monoclinic Tl4GeTe4 (space group #4), without spin polarization
functional: r²SCAN+rVV10
V/N: 34 Å³ per atom

triclinic Sr3N6C2 (space group #2)
functional: r²SCANh
computed minimum direct energy gap: 2.24 eV
theoretical density: 3.51 g/cm3

cubic Zn4B6O13 (space group #217)
functional: r2SCAN meta-GGA
magnetic moment: 0.0 Bohr magnetons per atom

rhombohedral CuLaF6 (space group #166)
functional: r2SCAN meta-GGA
magnetic moment: 0.0 Bohr magnetons per atom

monoclinic NiMnSe2O6 (space group #14), transition: Néel
functional: r²SCAN+U fit to orders, Monte Carlo
T_N from exchange constants fitted to spin-configuration energies: 51 K

orthorhombic SrLi2GeO4 (space group #40)
functional: HSE06 hybrid DFT
computed minimum direct energy gap: 5.73 eV
theoretical density: 4.11 g/cm3
formation energy ΔEcp relative to the most competing phases: 21 meV atom⁻¹

orthorhombic SnLi5 (space group #63)
functional: r2SCAN meta-GGA
bulk modulus K: 26 GPa

tetragonal Cu2BaO2 (space group #141)
functional: PET-OMAD, Reuss's bound at 300 K (on a structure that the potential relaxed and DFT didn't)
Reuss-averaged bulk modulus BR at 300 K (ML potential): 68 GPa

cubic Sn6Ir7Dy4 (space group #229)
functional: r²SCAN, quasi-harmonic to first order
r2SCAN-calculated average linear thermal expansivity at T = 300 K: 8.9 ×10⁻⁶ K⁻¹
r2SCAN average linear TEC in the range 300–1000 K: 9.1 ×10⁻⁶ K⁻¹
thermodynamic Gruneisen parameter γth at T = 300 K from the r2SCAN meta-GGA: 1.95
thermal pressure coefficient αK_T at 300 K calculated with r²SCAN: 4.03 MPa/K

hexagonal Sb (space group #186)
functional: r²SCAN+rVV10
V/N: 33 Å³ per atom
observed: Sb (R-3m): volume = 29.96 Å³/atom (4 K, diffraction)

hexagonal Be8Ti9Si4Te3 (space group #189)
functional: r2SCAN meta-GGA
bulk modulus K: 122 GPa

tetragonal Ga2ReGe (space group #102)
functional: GGA-PBE
theoretical density: 8.84 g/cm3
formation energy ΔEcp relative to the most competing phases: -15 meV atom⁻¹
cohesive energy of the solid: 4.29 eV/atom
DOS(EF): 0.01 per eV per atom

orthorhombic CrZn3S4 (space group #23)
functional: r²SCAN+rVV10
remark: the magnetic order is undecided
magnetic moment: 0.5 Bohr magnetons per atom

Rb2S (space group I41/amd)
functional: r²SCAN+rVV10
theoretical density: 2.09 g/cm3
cohesive energy of the solid: 2.64 eV/atom
observed: Rb2S (Fm-3m): density = 2.91 g/cm³ (293 K); Rb2S (antifluorite, Fm-3m): cohesive energy = 189 kcal/mol

Ti3AlC (space group Pm-3m)
functional: r2SCAN meta-GGA
V/N: 14 Å³ per atom

PtAuZn2 (space group I4/mmm)
functional: GGA-PBE
V/N: 15 Å³ per atom